At the LDA level, W3VS7Se (space group P3m1) (+2.4% (0001) biaxial strain, out-of-plane dimension fixed) shows a magnetic moment of 0.0 μB per atom.
According to LDA, bismuth monoselenide (space group P63mc) (remark: doubtful: it includes the strain energy of another functional's geometry) has a relative energy vs. the P-3m1 polymorph of 309.6 meV/atom.
At the RPBE level, β-trilithium vanadate shows a calculated energy band gap of 3.9 eV. Measurements on it find an optical gap of 3.87 eV (single crystal, UV-visible transmission edge).
According to PBEsol, ordered Ga0.5Al0.5Sb (space group R3m) has a cell volume per atom of 29 Å3/atom.
At the PBEsol level, ZrHfSiGe (space group Pm) shows a mass density of 8.784 g cm⁻³, a mean nearest-neighbour distance of 2.621 angstrom, a cell length a of 5.287 angstrom, a unit-cell parameter b of 3.820 angstrom, a unit cell dimension c of 6.935 angstrom and a cell angle beta (conventional cell) of 90.16 °.
At the PBE level, TaNbO5 (space group Pm) (remark: doubtful) shows an average electron effective mass of 0.55 m_0.
According to PBE, copper manganese tin selenide (space group Amm2) has a calculated energy band gap of 0.0 eV. As measured, Cu2MnSnSe4 (kesterite, I-4) has a band gap of 0.88 eV (direct).
At the r2SCAN level, SnGeSb2Te5 (space group Cm) shows a shortest Te–X distance (X in the first shell) of 2.722 angstrom and a maximum first-shell bond length around tellurium of 3.465 angstrom.
According to PBE, half-Heusler NbRuSb has a cell volume per atom of 20 Å3/atom.
At the r2SCAN level, RuNiAl2 (space group P4/mmm) shows a formation energy from the elements of -0.7 eV per atom.
According to PBEsol, Al3Nb3N8 (space group Pm) has a cell volume per atom of 13 Å3/atom.
At the PBEsol level, ordered Sn0.75Ge0.25Te (space group R3m) (-3.6% [11-20] uniaxial strain) shows a cell volume per atom of 30 Å3/atom.